{"compound": "ScRhAs", "space_group": "P-62m", "system": "(10-10) surface, 17.0 Å film", "method": "HSE06", "density of states within about 0.2 eV of the Fermi level [states/eV per atom]": 0.499}
{"compound": "HfTaNb2S8", "space_group": "C2/m", "system": "sheet, 1 layer", "method": "r2SCAN", "density of states within about 0.2 eV of the Fermi level [states/eV per atom]": 0.358}
{"compound": "LaNbO4", "space_group": "I41/a", "method": "SevenNet-l3i5 (machine-learned potential)", "volume [Å³ per atom]": 14.5, "expt.": "LaNbO4 (C2/c): volume = 13.85 Å³/atom (diffraction)"}
{"compound": "scandium gallium nitride ScGa2N3", "space_group": "No. 36", "system": "(0 1 0) face, 8.6 Å slab", "method": "N12", "ionization energy [eV]": 5.16}
{"compound": "Co2NiCu", "space_group": "I-4m2", "system": "(100) surface, 3.5 Å film", "method": "HSE06", "magnetic moment [μB per atom]": 1.25}
{"compound": "Y3Ag2PdSi2Ge", "space_group": "No. 38", "method": "LDA", "remark": "doubtful: it includes the strain energy of another functional's geometry", "energy of mixing from Y3Ag3Si2Ge and Y3Pd3Si2Ge in the P-62m structure [meV/atom]": 3.602}
{"compound": "lithium strontium arsenide Li4SrAs2", "space_group": "No. 166", "method": "HISS", "calculated band gap [eV]": 1.75}
{"compound": "titanium manganese antimonide TiMnSb", "space_group": "No. 62", "system": "(0 1 0) face, 7.6 Å slab", "method": "PBEsol", "remark": "doubtful", "surface energy [J/m²]": 1.61}